HfGe2Si3N8 (Pm) by PBE → computed band gap Eg 2.70 eV
ordered Sn2.5Ge0.5C2 (I-4) by r2SCAN (remark: doubtful: it includes the strain energy of another functional's geometry) → formation energy per atom 0.69 eV/atom
rutile germania(001) surface (P42/mnm), 5.8 Å thick by PBE+D3 → electron affinity 5.79 eV
rock salt yttrium arsenide(001) surface, 5.8 Å thick by PBEsol (remark: doubtful) → density of states within about 0.2 eV of the Fermi energy 0.049 states/eV per atom
Cs2GeCl6 (cesium hexachlorogermanate), (111) slab, t ≈ 11 Å, outermost Cs atoms replaced with Li by PBE → computed lowest direct bandgap 1.940 eV
ordered In0.625Ga0.375Te0.25Se0.25S0.5 (P3m1) by PBE+D3(BJ) (remark: doubtful: the gap is so narrow that the bands may be crossed or inverted) → computed band gap Eg 0.02 eV
ordered ZnS0.25Se0.25Te0.5 (P3m1) by Stillinger-Weber (force field) → K0 86 GPa
Li2MnCoP2 (P-4m2), Zn-for-Co substitution (Zn_Co), 1-in-8 replacement by PBEsol → density of states within about 0.4 eV of the Fermi energy 0.478 states/eV per atom
Ti2NbTaAl8 (Cm) by PET-OMAD-S (machine-learned potential) → formation energy per atom -0.37 eV/atom
TiPdGe (P-62m) by PET-OMAD-S (machine-learned potential) → volume 15.2 Å³/atom; vs measured: volume = 15.52 Å³/atom (293 K, diffraction)
ScAlO3 (scandium aluminate) (R32), Ti-for-Sc substitution (Ti_Sc), 1-in-8 replacement by r2SCAN → computed maximum gap around the Fermi energy 3.352 eV, computed E_LUMO − E_HOMO 0.986 eV
WAl12 (Im-3), Ga-for-Al substitution (Ga_Al), 1-in-24 replacement by rSCAN → density of states within about 0.4 eV of the Fermi energy 0.307 states/eV per atom
ScTi2Ru3 (P-3m1) by PBEsol → computed band gap Eg 0.00 eV
Mg2Cd2Se3Te (P3m1), neutral Se vacancy (next to 4 Mg), 32-atom cell by PBE → average outward breathing displacement of the defect's nearest neighbours -0.174 angstrom, maximum displacement of a host atom from its unrelaxed position 0.538 angstrom
AgAlCl4 (silver tetrachloroaluminate) (C2/m), nanosheet, 1 monolayer by PET-OMat-S+D3(BJ) (machine-learned potential) → cleavage energy 0.21 J m-2
Hf (hafnium) (Fm-3m), (110) face, 18.7 Å thick by PBEsol → density of states within about 0.2 eV of the Fermi energy 1.397 states/eV per atom